Computed values

Task: estimate the SevenNet-0 (machine-learned potential) result for WNi3In2 [P4/mmm] (remark: doubtful: it relaxed to a cell whose proportions differ from the given one's by over 8%).
Answer: formation energy -0.04 eV per atom

Task: estimate the hybrid DFT (HSE06) result for Ti4ZnInP2 [P-6m2].
Answer: formation energy -0.71 eV per atom

Q: What does hybrid DFT (HSE06) give for ZrPd [P4/nmm]?
A: The formation energy is -0.72 eV per atom.
Experiment gives ZrPd (Cm) a formation enthalpy of -0.6353 eV/atom (high-temperature mixing calorimetry at 1400 K).

Q: What does SG4 give for C3MoNbTa2 [R3m, #160]?
A: The formation energy is -0.46 eV per atom.

Q: What does hybrid DFT (HSE06) give for C3In2 [C2/m, #12]?
A: The formation energy is 0.86 eV per atom.

Q: What does DFT (LDA) give for C4GePbSi4 [Cm, #8] (remark: doubtful: it includes the strain energy of another functional's geometry)?
A: The formation energy is 0.33 eV per atom.

Task: estimate the DFT (r2SCAN) result for C9Si [R3m, #160].
Answer: formation energy 0.29 eV per atom

Task: estimate the DFT (PBEsol) result for Ag2SbTi [P4/mmm, #123].
Answer: formation energy -0.14 eV per atom